Compound  Space group  System  Theory  Remark  Result  observed
RuLaBa2O6  P-1, #2  P_Ru, 1/4 substitution  PBE0  not the ground state  theoretical maximum bandgap in the neighbourhood of the Fermi energy 3.069 eV; theoretical gap between the highest occupied and lowest unoccupied levels 3.069 eV; net μ_spin per cell 9 Bohr magnetons; max. atomic spin moment ms 1.876 Bohr magnetons  -
Ga3BAs4  P1, #1  Si_B, 1/4 substitution  HSE06 hybrid DFT  -  theoretical maximum bandgap in the neighbourhood of the Fermi energy 0.693 eV; theoretical gap between the highest occupied and lowest unoccupied levels 0.000 eV  -
murdochite-type MnMg6O8  -  Na_Mg, 16.7% Na-doped  DFT (PBEsol)  -  theoretical maximum bandgap in the neighbourhood of the Fermi energy 0.881 eV; theoretical gap between the highest occupied and lowest unoccupied levels 0.000 eV  -
Ga5InSb6  R3, #146  neutral Ga_i, supercell size: 24 atoms  HSE06 hybrid DFT  -  theoretical maximum bandgap in the neighbourhood of the Fermi energy 0.525 eV; theoretical gap between the highest occupied and lowest unoccupied levels 0.000 eV  -
Rb2Cs2OBr2  I4/mmm, #139  Cl_O, 1/5 substitution  TASK  -  theoretical maximum bandgap in the neighbourhood of the Fermi energy 3.058 eV; theoretical gap between the highest occupied and lowest unoccupied levels 0.000 eV  -
BiAsSe3  -  neutral As_Se (next to 3 As and 3 Bi) in a sheet, supercell size: 45 atoms  HSE06 hybrid DFT  -  theoretical maximum bandgap in the neighbourhood of the Fermi energy 1.154 eV; theoretical gap between the highest occupied and lowest unoccupied levels 0.000 eV  -
Cd2SSe  Cm, #8  -  HSE06 hybrid DFT  -  theoretical maximum bandgap in the neighbourhood of the Fermi energy 1.772 eV; theoretical gap between the highest occupied and lowest unoccupied levels 1.772 eV  -
CoAsO4  Imma  Mo substituting for As, 1 in 4  HSE06 hybrid DFT  -  theoretical maximum bandgap in the neighbourhood of the Fermi energy 2.346 eV; theoretical gap between the highest occupied and lowest unoccupied levels 2.346 eV; net μ_spin per cell 1 Bohr magnetons; max. atomic spin moment ms 0.599 Bohr magnetons  -
ZnCe2BaS5  I4/mcm, #140  Se_S (4-fold site), 1/20 substitution  HSEsol  doubtful: the cells may be in different spin or electronic states, so their differences needn't come from the stated change  theoretical maximum bandgap in the neighbourhood of the Fermi energy 1.757 eV; theoretical gap between the highest occupied and lowest unoccupied levels 1.757 eV  -
InBr2  Pnna, #52  Pb_In (4-fold site), 1/16 substitution  HSE06 hybrid DFT  -  theoretical maximum bandgap in the neighbourhood of the Fermi energy 2.433 eV; theoretical gap between the highest occupied and lowest unoccupied levels 0.000 eV  -
benitoite-type BaSi4O9  -  Ge_O (2-fold site), 1/18 substitution  HSE06 hybrid DFT  -  theoretical maximum bandgap in the neighbourhood of the Fermi energy 2.633 eV; theoretical gap between the highest occupied and lowest unoccupied levels 2.633 eV  -
Cu2ZnSnS4  I-42m  -  r2SCAN meta-GGA  -  theoretical maximum bandgap in the neighbourhood of the Fermi energy 0.366 eV; theoretical gap between the highest occupied and lowest unoccupied levels 0.366 eV  -
BaLaAuTe3  Cmcm  Co substituting for Au, 1 in 6  HSE06 hybrid DFT  -  theoretical maximum bandgap in the neighbourhood of the Fermi energy 1.208 eV; theoretical gap between the highest occupied and lowest unoccupied levels 1.208 eV; net μ_spin per cell 2 Bohr magnetons; max. atomic spin moment ms 1.968 Bohr magnetons  -
UNa2F6  P321, #150  neutral U_Na, supercell size: 27 atoms  HSE06 hybrid DFT  -  theoretical maximum bandgap in the neighbourhood of the Fermi energy 0.920 eV; theoretical gap between the highest occupied and lowest unoccupied levels 0.288 eV; net μ_spin per cell 11 Bohr magnetons; max. atomic spin moment ms 2.331 Bohr magnetons  -
HfS3  P21/m, #11  Ce_Hf, 1/12 substitution  HSE06+D3(BJ)  -  theoretical maximum bandgap in the neighbourhood of the Fermi energy 2.037 eV; theoretical gap between the highest occupied and lowest unoccupied levels 2.037 eV  undoped HfS3 (ZrSe3 type, P21/m): optical gap 1.95 eV (diffuse reflectance spectroscopy)
ZrCs2Br5I  I4mm, #107  -  DD-RSH-CAM  -  theoretical maximum bandgap in the neighbourhood of the Fermi energy 4.696 eV; theoretical gap between the highest occupied and lowest unoccupied levels 4.696 eV  -
SnSr2O4  P42/ncm, #138  As_O (site 3 of 3), 1/16 substitution  DFT (PBEsol)  -  theoretical maximum bandgap in the neighbourhood of the Fermi energy 1.529 eV; theoretical gap between the highest occupied and lowest unoccupied levels 0.000 eV  undoped SnSr2O4 (Cmce): optical gap 4.6 eV (roughly, at an unstated temperature, by optical absorption)
CdHgZnSe3  P3m1  Ga substituting for Zn (site 1 of 2), 1 in 6  HSE06 hybrid DFT  -  theoretical maximum bandgap in the neighbourhood of the Fermi energy 0.333 eV; theoretical gap between the highest occupied and lowest unoccupied levels 0.000 eV  -
In2Ge2O7  Fd-3m  -  PBE0  -  theoretical maximum bandgap in the neighbourhood of the Fermi energy 3.884 eV; theoretical gap between the highest occupied and lowest unoccupied levels 3.884 eV  In2Ge2O7 (C2/m): band gap 4.43 eV
Lu2O2S  P-3m1, #164  neutral V_O, supercell size: 30 atoms  HSE06 hybrid DFT  -  theoretical maximum bandgap in the neighbourhood of the Fermi energy 2.042 eV; theoretical gap between the highest occupied and lowest unoccupied levels 1.868 eV  undoped Lu2O2S (P-3m1): band gap 4.48 eV (powder, diffuse reflectance)
SnW2S4Se2  P1, #1  Te_S (site 4 of 4), 1/16 substitution  rev-vdW-DF2  -  theoretical maximum bandgap in the neighbourhood of the Fermi energy 0.368 eV; theoretical gap between the highest occupied and lowest unoccupied levels 0.368 eV  -
AlGa2PSb2  P1, #1  -  EV93  -  theoretical maximum bandgap in the neighbourhood of the Fermi energy 0.659 eV; theoretical gap between the highest occupied and lowest unoccupied levels 0.659 eV  -
Mg2Pb3S4Se  C2/m  neutral Mg-on-Pb antisite (next to 3 S and 3 Se), 30-atom cell  HSE06 hybrid DFT  -  theoretical maximum bandgap in the neighbourhood of the Fermi energy 1.693 eV; theoretical gap between the highest occupied and lowest unoccupied levels 1.693 eV  -
Ge7Si7C2  P1, #1  Sn_Si (site 2 of 7), 1/14 substitution  HSE06 hybrid DFT  -  theoretical maximum bandgap in the neighbourhood of the Fermi energy 0.220 eV; theoretical gap between the highest occupied and lowest unoccupied levels 0.220 eV  -
trigonal GeSb4Te7  -  -  HSE06 hybrid DFT  -  theoretical maximum bandgap in the neighbourhood of the Fermi energy 0.545 eV; theoretical gap between the highest occupied and lowest unoccupied levels 0.545 eV  GeSb4Te7 (amorphous): optical gap 0.5 eV (film, optical transmission)
Ag2MgSiS4  I-42m, #121  Ga_Si, 1/4 substitution  HSE06 hybrid DFT  -  theoretical maximum bandgap in the neighbourhood of the Fermi energy 2.467 eV; theoretical gap between the highest occupied and lowest unoccupied levels 0.000 eV  -
Fr2AgBiCl6  Fm-3m  neutral Fr vacancy, 30-atom cell  HSE06 hybrid DFT  -  theoretical maximum bandgap in the neighbourhood of the Fermi energy 2.836 eV; theoretical gap between the highest occupied and lowest unoccupied levels 0.000 eV  -
Na2SrSnCl6  R3  Zn substituting for Na (site 1 of 2), 1 in 8  HSE06 hybrid DFT  -  theoretical maximum bandgap in the neighbourhood of the Fermi energy 2.423 eV; theoretical gap between the highest occupied and lowest unoccupied levels 1.680 eV; net μ_spin per cell 1 Bohr magnetons; max. atomic spin moment ms 0.460 Bohr magnetons  -
CaBa3Te4  P2/c, #13  -  SOGGA11  -  theoretical maximum bandgap in the neighbourhood of the Fermi energy 1.702 eV; theoretical gap between the highest occupied and lowest unoccupied levels 1.702 eV  -
ZnCd7S8  Imm2, #44  neutral V_S (next to 5 Cd and 1 Zn), supercell size: 32 atoms  r2SCAN meta-GGA  -  theoretical maximum bandgap in the neighbourhood of the Fermi energy 0.453 eV; theoretical gap between the highest occupied and lowest unoccupied levels 0.453 eV  -
Al3Ga2In2P7  P1, #1  neutral In_Ga (site 2 of 2), supercell size: 28 atoms  HSE06 hybrid DFT  -  theoretical maximum bandgap in the neighbourhood of the Fermi energy 2.212 eV; theoretical gap between the highest occupied and lowest unoccupied levels 2.212 eV  -
WMnCu6Se8  P-4m2, #115  -  HSE06 hybrid DFT  -  theoretical maximum bandgap in the neighbourhood of the Fermi energy 0.342 eV; theoretical gap between the highest occupied and lowest unoccupied levels 0.000 eV; max. atomic spin moment ms 3.970 Bohr magnetons  -